DFT results

We ran PBEsol on the (100) surface of Mg2Ge3O8 (space group C2/m) (film thickness 14.6 Å) and found that its ionisation energy is 5.5 eV.
We ran RPBE on a 2D sheet of AlBN2 and found that its ionisation energy is 5.2 eV.
When the (11-20) surface of GaAlAsBi (space group R3m) (film thickness 8.4 Å) is calculated with LDA, the ionisation energy is 4.8 eV.
When the (110) surface of YAl2N3 (space group Cmc21) (15.0 Å film) is calculated with HSE06, the ionisation energy is 4.5 eV.
When the (11-20) surface of InGaNAs (space group R3m) (5.7 Å film) is calculated with LDA, the ionisation energy is 5.1 eV.
When the (010) surface of GeSc2Se2Te2 (space group Imm2) (film thickness 8.6 Å) is calculated with optB88-vdW, the ionisation energy is 4.8 eV.
We ran HSE06 on the (11-20) surface of Al4P2AsSb (space group R3m) (film thickness 8.1 Å) and found that its ionisation energy is 5.6 eV.
When a 2D sheet of Sn4SSe2Te (space group Pm) (1-layer-thick film) is calculated with LDA (remark: doubtful), the ionisation energy is 4.4 eV.
When the (100) surface of MgSb2O6 (space group P42/mnm) (7.0 Å film) is calculated with r²SCAN, the ionisation energy is 8.5 eV.
When the (110) surface of zincblende indium(III) antimonide (space group F-43m) (film thickness 9.4 Å) is calculated with TPSS, the ionisation energy is 4.6 eV. In the lab, it shows an ionisation energy of 4.77 eV (single crystal, (110) face, photoelectric threshold).
We ran rVV10 on the (11-20) surface of SnSi3 (space group R3m) (6.1 Å thick hydrogen-passivated film) and found that its ionisation energy is 5.0 eV.
When the (11-20) surface of LuYO3 (space group P3m1) (film thickness 3.6 Å) is calculated with PBE, the ionisation energy is 4.7 eV.
When the (11-20) surface of Cd2SSe (space group P3m1) (film thickness 4.2 Å) is calculated with LAK, the ionisation energy is 6.3 eV.
We ran HSE06@PBE on the (100) surface of orthorhombic magnesium silicon nitride (space group Pna21) (film thickness 13.3 Å) and found that its ionisation energy is 5.7 eV.
When a 2D sheet of Re3Te2Se2Br (space group P-1) (1-layer-thick film) is calculated with HSE06@PBE, the ionisation energy is 6.1 eV.
We ran revPBE on the (100) surface of lithium calcium silicate (space group I-42m) (film thickness 12.6 Å) and found that its ionisation energy is 6.7 eV.
We ran r2SCAN+rVV10 on a 2D sheet of vanadium(III) chloride (space group R-3) (N = 2 layers) and found that its ionisation energy is 6.6 eV.
When a sheet of In4Se3S (space group Pmn21) (2 layers) is calculated with r2SCAN+D4 (remark: doubtful), the ionisation energy is 6.1 eV.
When the (110) surface of vacancy-ordered double perovskite cesium hexabromoplatinate (film thickness 15.0 Å) is calculated with PBEsol, the ionisation energy is 6.3 eV.
We ran HSE06@PBE on a 2D sheet of Sb2As2P3I3 (remark: doubtful) and found that its ionisation energy is 5.7 eV.
When a 2D sheet of BiSbTe3 (space group C2/m) (1-layer-thick film) is calculated with LDA, the ionisation energy is 5.4 eV.
When the (11-20) surface of Mg3P2 (space group P-3m1) (8.3 Å film) is calculated with PBEsol, the ionisation energy is 4.4 eV.
We ran r²SCAN on the (11-20) surface of PbCdSSe (space group R3m) (film thickness 6.3 Å) and found that its ionisation energy is 5.6 eV.
When the (010) surface of Zn2NCl (space group Pna21) (film thickness 10.9 Å) is calculated with HSE06, the ionisation energy is 7.0 eV.
We ran HSE06@PBE on the (10-10) surface of NaBaP (space group P-62m) (film thickness 6.8 Å) and found that its ionisation energy is 3.0 eV.
When a 2D sheet of NiTiCl6 (space group R3) (N = 2 layers) is calculated with PBEsol, the ionisation energy is 6.9 eV.
We ran PBE on the (10-10) surface of B4 zinc(II) oxide (film thickness 11.4 Å) and found that its ionisation energy is 5.8 eV. As measured, it has an ionisation energy of 7.82 eV ((10-10) face).
We ran PW91 on the (11-20) surface of lanthanum yttrium oxide (space group P3m1) (film thickness 5.7 Å) and found that its ionisation energy is 3.6 eV.
We ran PBE on the (11-20) surface of Al2NP (space group P3m1) (film thickness 6.9 Å) and found that its ionisation energy is 5.3 eV.
We ran PBE+D3 on a 2D sheet of Bi2OS2 (space group P4/nmm) (N = 2 layers) and found that its ionisation energy is 5.2 eV.
When the (110) surface of chalcopyrite copper indium sulfide (film thickness 9.9 Å) is calculated with PBE+D3, the ionisation energy is 5.1 eV. Measurements on CuInS2 (I-42d) find an ionisation energy of 5.05 eV.
When the (010) surface of LiSbSe2 (space group Cm) (film thickness 11.4 Å) is calculated with RPBE, the ionisation energy is 5.1 eV.